Computed values

crystal & space group & measured & theory & average volume per atom [Å³ per atom] \\
\hline
zinc hexafluorozirconate & R-3 & - & DFT-r2SCAN & 14.7 \\
MgMnF4 & I41md & - & DFT-r2SCAN & 11.9 \\
VMnCoAl & P42/mmc & - & DFT-PBE & 11.8 \\
Rb$_{2}$PdS$_{6}$ & P4$_{2}$/m & - & r2SCAN+rVV10 & 25.3 \\
Mn2MoN3 & Cmcm & - & DFT-PBE & 9.6 \\
LiMnIO$_{6}$ & P312 & - & DFT-r2SCAN & 11.1 \\
YPdPt$_{2}$ & P4/mmm & - & DFT-r2SCAN & 17.2 \\
NbMnGa & P-62m & - & DFT-r2SCAN & 15.7 \\
gallium arsenate & I4$_{1}$md & GaAsO4 (P3121): volume 13.61 Å³/atom (173 K, diffraction) & DFT-r2SCAN & 9.5 \\
RbK2AlO3 & C2/m, No. 12 & - & DFT-r2SCAN & 17.9 \\
strontium digermanide & P6/mmm & SrGe2 (P-3m1): volume 25.11 Å³/atom (diffraction) & DFT-PBE & 26.3 \\
BaSn & Cmcm & volume 38.53 Å³/atom (diffraction) & DFT-r2SCAN & 40.0 \\
cubic double perovskite barium magnesium tungstate & - & volume 13.32 Å³/atom (diffraction) & DFT-HSE06 & 13.3 \\
Hg2GeTe4 & I-42m & - & r2SCAN+rVV10 & 32.9 \\
Nd(OH)$_{3}$·H$_{2}$O & Pnma & - & r2SCAN+rVV10 & 9.0 \\
CoIrBeSi & F-43m & - & DFT-r2SCAN & 10.8 \\
NaLa$_{3}$CdO$_{6}$ & R-3c & - & r2SCANh & 14.1 \\
Yb2MgI6 & P-31m & - & r2SCAN+rVV10 & 37.8 \\
ordered K$_{0.5}$Na$_{0.5}$NbO$_{3}$ & Imm2 & - & DFT-r2SCAN & 12.7 \\
K$_{2}$SiTe$_{3}$ & C2/m & - & DFT-r2SCAN & 39.2 \\
Hf$_{3}$CoCu$_{2}$Al$_{3}$ & P-62m & - & DFT-r2SCAN & 15.8 \\
KGdTe$_{4}$ & P4/nbm & volume 33.85 Å³/atom (diffraction) & DFT-r2SCAN & 34.8 \\
MgRu$_{2}$Sb & P6$_{3}$/mmc & - & DFT-r2SCAN & 17.1 \\
RbErZnO$_{3}$ & P6$_{3}$/mmc & - & DFT-r2SCAN & 16.6 \\
Mg$_{2}$ScNbO$_{6}$ & R3 & - & DFT-PBE & 11.3 \\
LiCuO2 & Imm2 & - & r2SCAN+rVV10 & 10.6 \\
ZrNi3Be2 & P6/mmm & - & DFT-r2SCAN & 11.4 \\
BaAl4S7 & Cm & BaAl4S7 (Pmn21): volume 22.61 Å³/atom (293 K, diffraction) & r2SCANh & 22.8 \\
K$_{4}$Sb$_{3}$AsO$_{12}$ & R-3m & - & DFT-r2SCAN & 13.8 \\
Cs$_{2}$NaCeI$_{6}$ & Fm-3m & - & r2SCAN+rVV10 & 46.5 \\
PtAg$_{3}$ & R-3m & - & DFT-r2SCAN & 16.5 \\
CsTl$_{2}$GaF$_{6}$ & P2$_{1}$/c & - & DFT-HSE06 & 20.3 \\